Calculated properties

Crystal; Symmetry; System; Method; Calculated VBM–CBM gap [eV]; measured
Ni5 Pt1; P-6m2; ε_biax = -0.75% in the (0001) plane; DFT-r2SCAN; 0.00; -
Hg4BeS4Te; Imm2; -; DFT-r2SCAN; 0.00; -
Cd3 Hg1 Se1 Te3; Pmm2; -; optB88-vdW; 0.00; -
N2 S6 V1; R3; ε_biax = +1.5% in the (0001) plane; HISS; 0.00; -
1T-VSe2; -; ε_biax = -1.6% in the (0001) plane; MN15-L; 0.00; -
As1 Ga5 N2 P1 Sb1; Cm; -; DFT-PBEsol; 0.00; -
Al1 Ga3 S2 Se2; Pm; -; HSE06+D3; 2.26; -
Hg1 Pb2 Sn2 Te5; Cm; -; rev-vdW-DF2; 0.17; -
C1 Ge4 Si2 Sn1; Pm; -; DFT-HSE06; 0.00; -
Al4AsSb3; I-42m; -; CAM-B3LYP+SOC; 4.02; -
BaSe3; P-421m; +3.6% uniaxial strain along [100], other dimensions held; DFT-r2SCAN; 1.19; unstrained BaSe3 (P-421m): band gap 1.6 eV (powder, optical absorption edge)
Cd1 Mg3 Zn4 Zr4; I4mm; -; DFT-PBEsol; 0.00; -
Al4 As1 In2 P5; P3m1; at the lattice parameters of In2Al4P5Sb; DFT-r2SCAN; 1.54; -
Au2 Mg1 O4 Si1; C2/m; -; DFT-HSE06; 1.20; -
Hf1 S2 Se2 Zr1; Cm; uniaxial strain ε = +2% along [010]; HSE06+D3; 1.36; -
Ca1 Co2 Sb1 Si1; I4mm; +2.4% biaxial (001) strain at constant perpendicular cell length; DFT-HSE06; 0.00; -
Hf2ZrCN; R3m; -; SCAN; 0.00; -
I3 Sc1; R-3; ε_biax = +3% in the (0001) plane; DFT (LDA); 1.71; -
A15 V3Sn; -; -1.5% uniaxial deformation along [110], cell otherwise fixed; DFT-HSE06; 0.00; unstrained V3Sn (Pm-3n): band gap 0 eV (a metal, no gap)
O1 Ti6; P-31m; -; HSE12; 0.00; -
Cu1 Mg1 Ni1 Y1; F-43m; -; DFT-PBEsol; 0.00; -
As1 Ba1 Cd1 H1; P4/nmm; at the lattice parameters of BaMgAsH; DFT-HSE06; 1.55; -
Al2 O4 Sr1; Pnma; -; DFT (LDA); 4.44; Al2 O4 Sr1 (P21): optical gap 6.5 eV (onset of fundamental absorption in VUV spectra)
Al1 Na1 O2; P63/mmc; at the lattice parameters of AgAlO2; DFT-PBEsol; 1.83; -